Simulation summary

Compound; Symmetry; Case; Theory; Remark; Result; experiment
FeCoSn; P63/mmc; -; WC; -; magnetic moment per atom 1.0 Bohr magnetons per atom; saturation moment per atom = 0.8567 μB (polycrystal, 5 K, SQUID magnetometry)
strontium cadmium nitride SrCd2N2; P-3m1; -; vdW-DF3-opt2; -; "Hill-averaged shear modulus G_H 51.09 GPa; VRH Young's modulus 129.7 GPa; elastic stiffness constant C11 169.2 GPa; elastic stiffness constant C12 55.68 GPa; elastic stiffness constant C13 67.87 GPa; elastic stiffness constant C33 127.9 GPa"; -
RuN3O3Br; P6_3mc; -; r2SCAN+D3(BJ); -; calculated VBM–CBM gap 1.3 eV; -
PbGe2Si5; Pmm2; P = 8 GPa; r2SCAN; doubtful; "589 nm refractive index 4.467; extinction coefficient κ (λ = 589 nm) 0.327"; -
MnNiSeS; Pmm2; uniaxial strain ∥ [010]: +2%; rev-vdW-DF2; -; V/N 17 Å3/atom; -
MoAg; Pmma; -; PBEsol+DMFT; -; "largest local d moment surviving at long times in the paramagnet 0.178 μB; instantaneous d-shell moment (maximum over sites) 1.807 μB; mass enhancement factor 1.155"; -
Al3PAs2; I-4m2; -; r2SCAN+D3(BJ); -; V/N 22 Å3/atom; -
GeO2 (germanium dioxide); C2/m; uniaxial strain ∥ [001]: +0.5%; HSE06; -; calculated VBM–CBM gap 5.6 eV; unstrained GeO2 (rutile, P42/mnm): band gap = 4.68 eV
Ti-Au compound TiAu4; I4/m; uniaxial strain ∥ [110]: -3%; PBEsol; -; "E_strained − E_unstrained 5.341 meV atom⁻¹; uniaxial tensile stress (negative in compression) -3.350 GPa"; -
LaPtSbO6; P312; -; SevenNet-l3i5 (machine-learned potential); -; "elastic stiffness constant C44 50.71 GPa; Poisson's ratio (Voigt–Reuss–Hill average) 0.354; longitudinal sound speed in the polycrystalline material 5.217 km s⁻¹; v_t (polycrystal) 2.482 km s⁻¹; Θ_D (elastic) 342.1 K"; -
Ba3Gd2Se6; I4/mmm; on the lattice of Ba3Lu2Se6; PBEsol; -; magnetic moment per atom 1.3 Bohr magnetons per atom; -
magnesium zinc tin oxide Mg2ZnSn3O6; Cm; -; PBEsol; -; CBM effective mass 0.30 mₑ; -